Calculated properties

AuSn [R3̄m] by r²SCAN (remark: doubtful) => shortest Au nearest-neighbor distance 2.853 Å
PtNi3 [R-3m], +1.5% shear strain between [1-100] and [0001] by GGA-PBEsol => wavenumber of the lowest-lying optical phonon at the Brillouin zone centre (negative if imaginary) 74.54 cm⁻¹
CsCl-type RuAl, under uniaxial strain of -1.2% in the [001] direction by r²SCAN+SOC => cell volume per atom 13.2 Å³ per atom; vs lab value: unstrained RuAl (Pm-3m): volume 13.39 Å³/atom (diffraction)
Ti3Pb [Cmcm] by r²SCAN => cell volume per atom 18.4 Å³ per atom
ScAlRu₂ [Fm3̄m] by r²SCAN => cell volume per atom 14.8 Å³ per atom
CaAuF₅ [P1̄], under biaxial strain of -1% in the (001) plane by GGA-PBEsol => static dielectric constant κ 7.8
Ti₂Sn₃S₁₀ [P3̄m1], in the Hf₂Sn₃S₁₀ lattice by HISS => calculated smallest direct gap 1.863 eV
Nb5Cu [P4/mmm] by r²SCAN => N(E) within ~0.2 eV of EF 0.956 states/eV per atom
TaV₃Nb₂Ru₂ [Fmmm] by PET-OMAD-S (machine-learned potential) => modulus of rigidity (Hill average) 79.29 GPa, E_VRH 211.0 GPa, highest Γ-point phonon frequency of the simulation cell 283.9 cm⁻¹, Ta₂NbRu–V₂NbRu mixing energy (P4/mmm endmembers as reference) 35.10 meV atom⁻¹, Poisson's ratio νH in the Hill approximation 0.331, vL (polycrystal) 5.541 km s⁻¹
RbIrTe₂ [P6₃/mmc], in the CsIrTe₂ lattice by GGA-PBEsol (remark: without LO-TO splitting) => top zone-centre optical mode 174 cm⁻¹
ordered Zn₀.₅Cd₀.₅O [P6̄m2] by RPA@r²SCAN (remark: doubtful: the cell and its end members may not have kept one structure) => CdO–ZnO mixing energy (P63/mmc endmembers as reference) 124.8 meV atom⁻¹
HgCu₄ [I4/m], under uniaxial strain of +1% in the [110] direction by r²SCAN (remark: without LO-TO splitting) => top zone-centre optical mode 196 cm⁻¹
CaCu₂InS₄ [I4̄2m] by GGA-PBEsol (remark: without LO-TO splitting) => top zone-centre optical mode 336 cm⁻¹
CuAu-ordered Ga₀.₅Al₀.₅N, P = 3 GPa by GGA-PBEsol => calculated energy gap 2.91 eV
BAl4N2As3 [I-4m2] by M06-SX => calculated energy gap 0.00 eV
ordered Hg₀.₇₅Zn₀.₂₅Se [R3m], under biaxial strain of +2% in the (112̄0) plane by r²SCAN => out-of-plane strain normal to (112̄0) -1.977 %
CdBe7S5Se3 [P3m1] by r²SCAN => electron effective mass m* 0.53 m_0
TiAl₄ [I4/m] by optB88-vdW => N(E) within ~0.2 eV of EF 0.653 states/eV per atom
HfSi₃C₄ [P4̄m2] by HSE06 => density 5.575 g/cm3, average nearest-neighbor distance 1.932 Å, length of lattice vector a 3.181 Å, lattice parameter c 9.149 Å, avg. NN distance at the Hf site (4 neighbors) 2.117 Å
Si₆GeC₅ [P31m], shear strain of +1.5% between the [11̄00] and [0001] directions by GGA-PBEsol => strain energy 0.945 meV atom⁻¹, shear stress τ 1.722 GPa
SnZr₃STe₇ [P3m1], under biaxial strain of -2.4% in the (0001) plane by MS-PBEl => N(E) within ~0.4 eV of EF 0.338 states/eV per atom
ordered MnS₀.₂₅Se₀.₇₅ [Cm] by MACE-MPA-0 (machine-learned potential) (remark: not the ground state) => modulus of rigidity (Hill average) 13.04 GPa, E_VRH 35.12 GPa, Poisson's ratio νH in the Hill approximation 0.346, vL (polycrystal) 3.760 km s⁻¹, polycrystalline transverse sound velocity 1.823 km s⁻¹, Debye temperature ΘD from the average sound velocity 206.3 K
ordered Ag₂GeTe₀.₅S₂.₅ [Cm] by GGA-PBEsol => ΔHf -0.19 eV atom⁻¹
TaV₂ Laves phase [Fd3̄m], uniaxially strained by -3% along [110], zero transverse strain by PET-OMat-S (machine-learned potential) => strain energy 10.57 meV atom⁻¹, axial stress under uniaxial loading (tensile positive) -7.685 GPa